Computed values

monoclinic BiO3Sc, start: r²SCAN by G₀W₀@r²SCAN -> min. Eg^dir (G0W0, r2SCAN start) 4.40 eV, ΔEg (direct minus fundamental, G0W0 from r²SCAN) 0.17 eV
Ba3O6Sc2 in I4/mmm, start: r²SCAN by G₀W₀@r²SCAN -> min. Eg^dir (G0W0, r2SCAN start) 3.80 eV, ΔEg (direct minus fundamental, G0W0 from r²SCAN) 0.00 eV
Al2BiSb in I-42d, start: r²SCAN by G₀W₀@r²SCAN -> min. Eg^dir (G0W0, r2SCAN start) 1.70 eV, ΔEg (direct minus fundamental, G0W0 from r²SCAN) 0.02 eV
monoclinic O4WZn, start: r²SCAN by G₀W₀@r²SCAN -> min. Eg^dir (G0W0, r2SCAN start) 4.61 eV, ΔEg (direct minus fundamental, G0W0 from r²SCAN) 0.00 eV
Ga6O14Sr5 in P2_1/c, start: r²SCAN by G₀W₀@r²SCAN -> min. Eg^dir (G0W0, r2SCAN start) 5.64 eV, ΔEg (direct minus fundamental, G0W0 from r²SCAN) 0.02 eV
zircon-type LuO4V in I4_1/amd, start: r²SCAN by G₀W₀@r²SCAN -> min. Eg^dir (G0W0, r2SCAN start) 5.14 eV, ΔEg (direct minus fundamental, G0W0 from r²SCAN) 0.02 eV [experiment: band gap 3.76 eV (optical absorption)]
N2O3Zr3 in Cmcm, start: r²SCAN by G₀W₀@r²SCAN -> min. Eg^dir (G0W0, r2SCAN start) 4.53 eV, ΔEg (direct minus fundamental, G0W0 from r²SCAN) 0.18 eV
KErTe2 in R-3m, start: r²SCAN by G₀W₀@r²SCAN (remark: 4f levels left out) -> min. Eg^dir (G0W0, r2SCAN start) 3.77 eV, ΔEg (direct minus fundamental, G0W0 from r²SCAN) 1.10 eV
P2Pt3S8 in P-3m1, start: r²SCAN by G₀W₀@r²SCAN -> min. Eg^dir (G0W0, r2SCAN start) 3.31 eV, ΔEg (direct minus fundamental, G0W0 from r²SCAN) 0.02 eV
SrCeN2 in R-3m, start: r²SCAN by G₀W₀@r²SCAN -> min. Eg^dir (G0W0, r2SCAN start) 1.60 eV, ΔEg (direct minus fundamental, G0W0 from r²SCAN) 0.00 eV
Ba2InTaO6 in Fm-3m, start: r²SCAN by G₀W₀@r²SCAN -> min. Eg^dir (G0W0, r2SCAN start) 6.43 eV, ΔEg (direct minus fundamental, G0W0 from r²SCAN) 0.00 eV
Ca2Cu2HfS5 in C2/m, start: r²SCAN by G₀W₀@r²SCAN -> min. Eg^dir (G0W0, r2SCAN start) 0.98 eV, ΔEg (direct minus fundamental, G0W0 from r²SCAN) 0.15 eV
olivine-type Er2S4Zn by G₀W₀@r²SCAN (remark: 4f levels left out) -> min. Eg^dir (G0W0, r2SCAN start) 4.05 eV, ΔEg (direct minus fundamental, G0W0 from r²SCAN) 0.00 eV
GaPSZn in R3m, start: r²SCAN by G₀W₀@r²SCAN -> min. Eg^dir (G0W0, r2SCAN start) 3.10 eV, ΔEg (direct minus fundamental, G0W0 from r²SCAN) 0.10 eV
As2Rh in P2_1/c, start: r²SCAN by G₀W₀@r²SCAN -> min. Eg^dir (G0W0, r2SCAN start) 0.87 eV, ΔEg (direct minus fundamental, G0W0 from r²SCAN) 0.11 eV [experiment: optical gap 1.15 eV (powder, 298 K, diffuse reflectance)]
Br5InSn2 in I4/mcm, start: r²SCAN by G₀W₀@r²SCAN -> min. Eg^dir (G0W0, r2SCAN start) 3.93 eV, ΔEg (direct minus fundamental, G0W0 from r²SCAN) 0.18 eV